Simulation summary

crystal & symmetry & system & theory & remark & cell volume per atom [Å³ per atom] & lab value \\
\hline
hexagonal Ag$_3$Sb & P$\bar{6}$m2 & - & vdW-DF2 & - & 23.6 & Ag3Sb (Pmm2): volume 18.69 Å³/atom (diffraction) \\
trigonal Ga$_5$InP$_6$ & P3m1 & - & PET-OMat-S (machine-learned potential) & - & 21.8 & - \\
rhombohedral HfTaCSi & R3m & - & GGA-PBE & - & 14.9 & - \\
hcp Ni & P63/mmc & - & r2SCAN+rVV10 & - & 10.5 & Ni (Fm-3m): volume 10.94 Å³/atom (293 K, diffraction) \\
tetragonal diiron arsenide & - & +1.5% (001) biaxial strain & PET-OMat-S (machine-learned potential) & - & 13.6 & unstrained Fe2As (P4/nmm): volume 13.10 Å³/atom (diffraction) \\
Li2GeMoS6 & R-3 & - & r²SCAN & - & 17.8 & - \\
B20 cobalt monosilicide & - & - & PET-MAD-S 1.6 (machine-learned potential) & - & 10.5 & - \\
orthorhombic ZnGeN2 & Pna21 & - & GGA-PBEsol & - & 11.4 & volume 11.40 Å³/atom (diffraction) \\
GeBiSbTe4 & R3m & -0.8% uniaxial strain along [1-100] & LDA & - & 29.5 & - \\
hexagonal dilithium peroxide & P6$_3$/mmc & -1.5% (0001) biaxial strain & r²SCAN & - & 8.0 & unstrained LiO (P63/mmc): volume 8.47 Å³/atom (diffraction) \\
monoclinic RuCoSn$_2$ & P2$_1$ & +0.5% (010) biaxial strain & GGA-PBE & - & 17.0 & - \\
VMn6SbO12 & C2/m & - & PBE+U & - & 10.9 & - \\
hexagonal Hf$_5$CuSn$_3$ & P6$_3$/mcm & -1.2% [0001] uniaxial strain & GGA-PBEsol & - & 19.7 & - \\
rhombohedral SbScSe$_2$Te & R3m & - & SevenNet-0+D3(BJ) (machine-learned potential) & doubtful: it relaxed to a cell whose proportions differ from the given one's by over 8% & 26.2 & - \\
trigonal BaCd$_2$Sb$_2$ & P$\bar{3}$m1 & - & CHGNet 0.3.0 (machine-learned potential) & - & 33.7 & - \\
monoclinic Zn$_2$SiGeP$_4$ & Pc & +2.4% (010) biaxial strain & r²SCAN & - & 20.1 & - \\